First-principles data

DFT (LDA) run on CsCl-type PdLi (Pm-3m) finished: volume = 12.2 Å³/atom; vs expt.: volume 13.19 Å³/atom (diffraction)
DFT (r2SCAN) run on CaAl2Te4 (I422) finished: volume = 32.1 Å³/atom
vdW-DF3-opt1 run on AgTl₃P₂Se₂ (P4̄m2) finished: volume = 28.3 Å³/atom
DFT (PBEsol) run on PbSnSeS (Pmm2), +1% biaxial strain in the (100) plane finished: volume = 26.5 Å³/atom
DFT (PBEsol) run on Heusler TiCo2Al (Fm-3m), +1% uniaxial strain along [110] finished: volume = 12.0 Å³/atom
WC run on rock-salt MgSe, P = 4.5 GPa finished: volume = 19.1 Å³/atom
hybrid DFT (HSE06) run on CoPtCu₁₀ (C2/m) finished: volume = 12.4 Å³/atom
DFT (LDA) run on HfTe (P6̄m2), P = 2 GPa finished: volume = 21.9 Å³/atom
AM05 run on ZrAgAl (P-6m2), +1.5% uniaxial strain along [0001] finished: volume = 18.3 Å³/atom
DFT (PBEsol) run on MgLiVO₄ (Cmcm) finished: volume = 10.7 Å³/atom; vs expt.: volume 10.80 Å³/atom (293 K, diffraction)
DFT (r2SCAN) run on VCoGa2 (P4/mmm) finished: volume = 12.7 Å³/atom
SevenNet-l3i5 (machine-learned potential) run on Nb8TaW3 (C2/m) finished: volume = 17.9 Å³/atom
DFT (LDA) run on RuIrPbO6 (P312), at 8 GPa (remark: doubtful) finished: volume = 11.7 Å³/atom
DFT (r2SCAN) run on ordered Zn₀.₇₅Hg₀.₂₅S (Cmmm) finished: volume = 17.7 Å³/atom
rev-vdW-DF2 run on 3R-WSe₂, ε_biax = -0.5% in the (0001) plane finished: volume = 20.5 Å³/atom; vs expt.: unstrained WSe2 (P63/mmc): volume 20.26 Å³/atom (diffraction)
EAM (force field) run on AgAl₃ (Pmmn) finished: volume = 16.7 Å³/atom
DFT (r2SCAN) run on Sr₃TiAl₂O₉ (P3̄m1), ε_biax = +0.5% in the (0001) plane finished: volume = 11.3 Å³/atom
DFT (PBEsol) run on Ba₂SrSO₆ (Fm3̄m), P = 3 GPa finished: volume = 13.1 Å³/atom
r2SCAN+SOC run on ZrAu₃ (P6₃/mmc) finished: volume = 18.3 Å³/atom
DFT (PBEsol) run on SrZn₂F₆ (P3̄1m), uniaxial [11̄00] strain of -1% finished: volume = 14.1 Å³/atom
r2SCAN+rVV10 run on PbSi7C8 (P-4m2) finished: volume = 11.1 Å³/atom
M06-SX run on GaAl₂InAs₂PSb (Pm) finished: volume = 24.8 Å³/atom
DFT (PBEsol) run on MgCuO₂ (Cmme), uniaxial [010] strain of -3% finished: volume = 9.3 Å³/atom
DFT (LDA) run on Ga2Al3Sb5 (R3m), at 4 GPa finished: volume = 26.5 Å³/atom
DFT (PBEsol) run on WAlO₄ (Cmmm), ε_biax = +1.2% in the (010) plane finished: volume = 10.1 Å³/atom; vs expt.: unstrained WAlO4 (C2/m): volume 9.78 Å³/atom (diffraction)
DFT (PBEsol) run on K2Na2ZrSe4 (C2/m) finished: volume = 28.6 Å³/atom
DFT (r2SCAN) run on TlGeGaF₆ (P3) finished: volume = 16.7 Å³/atom
PET-OMat-S (machine-learned potential) run on ZnAu₂Sn (Fm3̄m) finished: volume = 19.6 Å³/atom
PBE0 run on ordered PbS₀.₈Te₀.₂ (R3̄m), ε_biax = -1% in the (112̄0) plane finished: volume = 27.7 Å³/atom
DFT (PBEsol) run on Cr₅Al₄Si (P4/mmm) finished: volume = 13.1 Å³/atom
PET-OMAD-S (machine-learned potential) run on AgAlS₂ (P3m1) finished: volume = 17.9 Å³/atom; vs expt.: volume 18.14 Å³/atom (diffraction)
DFT (PBEsol) run on CaSn3Se4 (Pm-3m) finished: volume = 26.1 Å³/atom